Calculated properties

compound & space group & system & expt. & theory & volume [Å³/atom] \\
\hline
Sr4PbSe5 & I4/m & - & - & rev-vdW-DF2 & 31 \\
NbSe2 & P63/mmc & - & NbSe2 (P-6m2): volume 22.24 Å³/atom (diffraction) & GFN1-xTB (tight binding) & 17 \\
CuYTe2 & R3m & - & - & r²SCAN & 34 \\
Ba2SnO4 & Fddd & - & Ba2SnO4 (I4/mmm): volume 16.17 Å³/atom (diffraction) & r²SCAN & 20 \\
MgCdO2 & R-3m & - & - & LAK & 12 \\
Ba6PtAg & Amm2 & - & - & r²SCAN & 48 \\
Li4AgCl5 & R3m & -2% uniaxial strain along [1-100] & - & PET-MAD-S 1.6 (machine-learned potential) & 22 \\
Nb3Ru & Fm-3m & at a pressure of 5 GPa & - & CHGNet 0.3.0 (machine-learned potential) & 17 \\
Sb2O2Se & I4/mmm & - & - & r²SCAN & 17 \\
CuGaSn & F-43m & - & - & PBEsol & 19 \\
Li2GeMoN4 & I-4 & +1% biaxial strain in the (001) plane & - & PBEsol & 12 \\
Ta7Mo & Cmmm & -2.4% biaxial strain parallel to (010) & - & PBEsol & 17 \\
YNbO4 & P2/c & uniaxial [100] strain of +2.4% & unstrained YNbO4 (C2/c): volume 12.36 Å³/atom (diffraction) & PBEsol & 12 \\
SrCaBi2O6 & R3 & -0.75% biaxial strain parallel to (10-10) & - & rev-vdW-DF2 & 16 \\
2H-WSe2 & - & at a pressure of 0.5 GPa & WSe2 (P63/mmc) at ambient pressure: volume 20.15 Å³/atom (diffraction) & r2SCAN+D3(BJ) & 20 \\
SrPtAl2 & R3m & - & - & BEEF-vdW & 24 \\